First-principles data

Calculations on MgY₂Ni₄Si₃ (magnesium yttrium nickel silicide) (No. 115) (+1.5% biaxial strain in the (110) plane) with r²SCAN yield a V/N of 15.6 A^3/atom.

Calculations on AsBi₂Te (No. 166) with PBEsol yield a V/N of 29.2 A^3/atom.

Calculations on SrNiPdSi (strontium nickel palladium silicide) (No. 187) with SOGGA yield a V/N of 19.2 A^3/atom.

With PBEsol, we obtain for MgSc₂Se₄ (magnesium scandium selenide) (No. 82) a V/N of 28.5 A^3/atom.

With r2SCAN+D3(BJ), we obtain for Hf₂ZrSn₂Se₁₀ (hafnium zirconium tin selenide) (No. 164) (-2% biaxial strain in the (0001) plane) a V/N of 24.9 A^3/atom.

Calculations on CsCl-type baria with SevenNet-0 (machine-learned potential) yield a V/N of 19.3 A^3/atom.

Calculations on Ga₅In₂PSb₆ (No. 160) (at 0.5 GPa) with PET-OMAD-S (machine-learned potential) yield a V/N of 28.6 A^3/atom.

With r2SCAN+SOC, we obtain for A15 SnV₃ a V/N of 15.0 A^3/atom. In experiments on it, the volume is 15.35 Å³/atom (diffraction).

Calculations on bcc columbium with GFN1-xTB (tight binding) yield a V/N of 19.1 A^3/atom. Experiment gives it a volume of 18.56 Å³/atom (diffraction).

With PBEsol, we obtain for WAlO₄ (tungsten aluminum oxide) (No. 44) a V/N of 10.1 A^3/atom. As measured, WAlO4 (C2/m) has a volume of 9.78 Å³/atom (diffraction).

Calculations on Sr2SnO4 (Cmce) with PBEsol yield a V/N of 14.8 A^3/atom.

Calculations on Pd₅Ag₂As (palladium silver arsenide) (No. 139) (-2.25% biaxial strain in the (110) plane) with r²SCAN yield a V/N of 15.6 A^3/atom.